## Al$_2$Ga$_2$PAs$_3$ (#115), -1% biaxial strain in the (001) plane
PET-OMAD-S (machine-learned potential) results
volume: 22 Å³ per atom

## Cu$_2$Sc (#139)
DFT-PBEsol results
volume: 14 Å³ per atom

## ZrPbO$_2$Se (#123), at 7.5 GPa
DFT-PBE results
volume: 18 Å³ per atom

## SiO$_2$ (#179)
DFT-r2SCAN results
volume: 18 Å³ per atom
expt.: SiO2 (P3221): volume 12.56 Å³/atom (diffraction)

## SrLaFe2O6 (R32)
PET-OMat-S (machine-learned potential) results
volume: 12 Å³ per atom

## rock-salt ZrN (Fm-3m)
PET-OMAD-S (machine-learned potential) results
volume: 12 Å³ per atom
expt.: volume 11.99 Å³/atom (diffraction)

## TaIrV (Pnma)
PET-OMat-S (machine-learned potential) results
volume: 16 Å³ per atom

## Pd$_3$Mg$_3$As$_4$ (#215), +1.6% uniaxial strain along [111]
MACE-MPA-0 (machine-learned potential) results
volume: 21 Å³ per atom

## TiTaSi$_2$ (#65), -2% biaxial strain in the (001) plane
DFT-PBE results
volume: 15 Å³ per atom

## MgS (#186), -0.5% uniaxial strain along [1-100]
PBEsol+D3 results
volume: 23 Å³ per atom
expt.: unstrained MgS (Fm-3m): volume 17.61 Å³/atom (diffraction)

## GaAs (#194)
GFN1-xTB (tight binding) results
volume: 20 Å³ per atom
expt.: GaAs (F-43m): volume 22.59 Å³/atom (diffraction)

## FeAgCs$_2$Cl$_6$ (#123)
DFT-PBEsol results
volume: 26 Å³ per atom